Simulation summary

CaMnS2O8 (C2/m, No. 12) by DFT-HSE06 (remark: without LO-TO splitting) -> highest zone-center phonon frequency 1268 cm-1
zincblende AlN, at 1.5 gigapascals by DFT-r2SCAN (remark: without LO-TO splitting) -> highest zone-center phonon frequency 674 cm-1; vs measured: AlN (F-43m): highest zone-centre phonon = 646 cm⁻¹ (film, infrared spectroscopic ellipsometry)
Mg3ZnO4 (Pm-3m), at 10 GPa by DFT-PBEsol (remark: without LO-TO splitting) -> highest zone-center phonon frequency 557 cm-1
Hf3TiIr4 (Imm2), -1% biaxial strain in the (100) plane by MACE-MPA-0 (machine-learned potential) (remark: without LO-TO splitting) -> highest zone-center phonon frequency 223 cm-1
TiSn2S3Se3 (P3m1, No. 156) by optB88-vdW (remark: without LO-TO splitting) -> highest zone-center phonon frequency 319 cm-1
ScZn2Al3 (P6/mmm) by PET-OMat-S (machine-learned potential) (remark: without LO-TO splitting) -> highest zone-center phonon frequency 422 cm-1
MoNi2Al (P4/mmm, No. 123), under +4.5% shear between [110] and [001] by DFT-r2SCAN (remark: without LO-TO splitting) -> highest zone-center phonon frequency 353 cm-1
VRu2Cd (Fm-3m, No. 225), at 10 gigapascals by DFT-PBEsol (remark: without LO-TO splitting) -> highest zone-center phonon frequency 245 cm-1
Ca2ZnO3 (P-3m1, No. 164) by DFT-PBEsol (remark: without LO-TO splitting) -> highest zone-center phonon frequency 517 cm-1
kesterite Cu2ZnGeS4, -3% (110) biaxial strain by DFT-PBEsol (remark: without LO-TO splitting) -> highest zone-center phonon frequency 385 cm-1
tungstenite (WS2) (P63/mmc, No. 194), under +4.5% shear between [0001] and [1-100] by PET-MAD-S 1.6+D3(BJ) (machine-learned potential) (remark: without LO-TO splitting) -> highest zone-center phonon frequency 424 cm-1; vs measured: WS2 (P63/mmc): highest zone-centre phonon = 438 cm⁻¹ (at 300 K, by infrared reflectance, on a pressed pellet)
GaIn4P2As3 (Imm2, No. 44) by SevenNet-l3i5+D3(BJ) (machine-learned potential) (remark: without LO-TO splitting) -> highest zone-center phonon frequency 335 cm-1